Formula; Symmetry; Case; Functional; Remark; Result; experiment
InPtTi; #194; -; RPA@r2SCAN; -; heat of formation -0.63 eV atom⁻¹; -
In9PdNi5; #157; -; r2SCAN+rVV10; -; D(E) averaged from about 0.4 eV below to about 0.4 eV above EF 0.313 states/eV per atom; -
Bi5SiS5; C2/m; -; r2SCAN; -; cell volume per atom 26.7 Å³/atom; -
GaTi7N2; #225; -; LDA (VWN); -; theoretical band gap 0.00 eV; -
CaSrSb; #139; -; PBEsol; -; heat of formation -0.95 eV atom⁻¹; -
wurtzite HgSe; P63mc; -; BLYP; -; cell volume per atom 33.1 Å³/atom; HgSe (F-43m): volume 28.07 Å³/atom (diffraction)
MgGaAlSe3Te; P1; -; r2SCAN; doubtful; electron effective mass m* 0.61 m₀; -
L12 AlCu3; -; -; r2SCAN; doubtful: it includes the strain energy of another functional's geometry; heat of formation -0.19 eV atom⁻¹; AlCu3 (phase not stated): formation enthalpy -16.8 kcal/mol (298 K)
Li2RbSbCl6; #148; -; PBEsol; doubtful; reciprocal of the direction-averaged inverse hole effective mass 4.001 m₀; -
Cu4Sn2Te5S; Cm; -; r2SCAN; -; average Sn-site bond length (9 nearest neighbors) 3.095 Å; -
BaSrZrTiO6; P4mm; -; PBEsol; -; heat of formation -3.28 eV atom⁻¹; -
BaSrAs; #139; -; PET-OMat-S (machine-learned potential); -; cell volume per atom 35.7 Å³/atom; -
NiFr2F6; #225; biaxially strained by -0.75% in the (001) plane; HSE06; -; cell volume per atom 21.4 Å³/atom; -
Mn4Pt3Co; #12; -; HSE06; not the ground state; "D(E) averaged from about 0.2 eV below to about 0.2 eV above EF 0.374 states/eV per atom; DOS spin polarization near EF -34.53 %; largest atomic spin magnetic moment 4.190 μB"; -
CuNi5; #187; biaxially strained by -0.75% in the (0001) plane; vdW-DF2; -; "D(E) averaged from about 0.2 eV below to about 0.2 eV above EF 1.605 states/eV per atom; DOS spin polarization near EF -74.09 %; largest atomic spin magnetic moment 0.570 μB"; -
Al2Ga2NSb3; #156; -; r2SCAN; -; cell volume per atom 24.2 Å³/atom; -
La9Fe2Sn3; P-3m1; -; vdW-DF-cx; -; D(E) averaged from about 0.4 eV below to about 0.4 eV above EF 0.775 states/eV per atom; -
RaAs2O6; #162; uniaxial strain ∥ [1-100]: +2.4%; PET-MAD-S 1.6 (machine-learned potential); -; "strain-induced change in total energy 4.207 meV atom⁻¹; axial stress under uniaxial loading (tensile positive) 4.027 GPa"; -
Fe2Pd3Pt2Ni; Amm2; on the lattice of Fe2Co3Pt2Ni; PBEsol; -; "D(E) averaged from about 0.2 eV below to about 0.2 eV above EF 1.203 states/eV per atom; DOS spin polarization near EF -6.58 %; largest atomic spin magnetic moment 2.577 μB"; -
K2Na4I5Cl; #12; -; r2SCAN; -; theoretical band gap 4.22 eV; -
ordered Ag2Cd0.5Hg0.5Br4; #38; -; ωB97X; -; "lowest photon energy hν with α ≥ 10 μm⁻¹ 7.068 eV; reflectance at 589 nm 6.321 %; refractive index at 589 nm 1.672; optical extinction coefficient at a wavelength of 589 nm 0.000; refractive index at 193 nm 1.894; optical extinction coefficient at a wavelength of 193 nm 0.000"; -
ordered Rb0.4Na0.6Br; #12; uniaxial strain ∥ [001]: -0.5%; HSE06; -; theoretical minimum direct band gap 5.162 eV; -
TiSi3NbC5; #156; uniaxial strain ∥ [0001]: -1%; r2SCAN; -; "D(E) averaged from about 0.2 eV below to about 0.2 eV above EF 0.301 states/eV per atom; strain-induced change in total energy 1.361 meV atom⁻¹; axial stress under uniaxial loading (tensile positive) -3.417 GPa"; -
In2AuTi3; #123; biaxially strained by -1.5% in the (001) plane; PBEsol; doubtful; strain-induced change in total energy 4.430 meV atom⁻¹; -
WZr2Si2; #127; biaxially strained by +2.4% in the (001) plane; PBEsol; -; cell volume per atom 17.1 Å³/atom; -
Bi2La; #129; -; PBEsol; -; cell volume per atom 31.8 Å³/atom; -
Sr4ZnO5; I4; -; PBEsol; -; electron effective mass m* 0.36 m₀; -
ordered CdS0.25Se0.5Te0.25; #115; -; Stillinger-Weber (force field); -; K0 51 GPa; -
WVTiTaS8; #10; -; r2SCAN+D3(BJ); -; cell volume per atom 18.6 Å³/atom; -
Al2Ti6P; #189; -; PBEsol; -; heat of formation -0.58 eV atom⁻¹; -
X2-yttrium monosilicate; -; biaxially strained by +0.5% in the (010) plane; r2SCAN; doubtful; reciprocal of the direction-averaged inverse hole effective mass 2.077 m₀; -
Zn2GeO4; R-3; -1% uniaxial strain along [0001]; PBEsol; -; "strain-induced change in total energy 0.678 meV atom⁻¹; axial stress under uniaxial loading (tensile positive) -1.628 GPa"; -